formula, symmetry, system, theory, cell volume per atom [A^3/atom], expt.
Ti2V4MoWC4, Cm, -, HSE06, 11.5, -
LiBa2Fe2N3, C2/c, -, PBEsol, 16.1, -
BaPb2Nb2O8, R3m, -, PBEsol, 16.6, -
Ba4NiAgO8, Cmmm, +2% uniaxial strain along [100], PBEsol, 15.1, -
VWMoMn, P42/mmc, +1% uniaxial strain along [001], PBEsol, 13.7, -
Zr5Al3, I4/mcm, -, MACE-MPA-0 (machine-learned potential), 20.6, -
BiSbTe2O7, C2/m, -, PBEsol, 15.8, -
Sc2PtAl4Pb2, I4/mmm, -, r2SCAN, 20.4, -
1T-Nb2CS2, P-3m1, -, rev-vdW-DF2, 15.9, volume 15.82 Å³/atom (diffraction)
SiSe2 (silicon diselenide), C2/m, -, PBEsol, 20.4, SiSe2 (Ibam): volume 28.28 Å³/atom (diffraction)
CS2 (carbon disulphide), P42/mnm, at 1.5 GPa, PET-MAD-S 1.6+D3(BJ) (machine-learned potential), 22.0, -
ordered NbS0.5Se0.5Te, P3m1, -, r2SCAN+rVV10, 23.9, -